C15 Co2Ti (space group No. 227)
functional: DFT-PBE
volume: 12.3 Å³ per atom
experiment: volume = 12.55 Å³/atom (diffraction)